## Na2SiO3 (space group Cmc2_1)
PBE results
remark: doubtful: it includes the strain energy of another functional's geometry
E_form: -2.28 eV/atom
observed: formation enthalpy = -1554.9 kJ/mol (298 K)

## BiSbSeTe2, two-dimensional crystal, two layers, turned 180°, Te over Bi
HSE06@PBE results
remark: doubtful
electron affinity χ: 4.82 eV

## Ni3SeS (space group R32), 2 + 2 superlattice
PBEsol results
calculated E_g: 0.00 eV

## 2H-WSe2
revPBE results
hole conductivity effective mass (directional harmonic mean): 0.802 m_e
observed: WSe2 (monolayer, P63/mmc): hole mass = 0.45 m_e (monolayer, temperature dependence of Shubnikov-de Haas oscillation amplitude)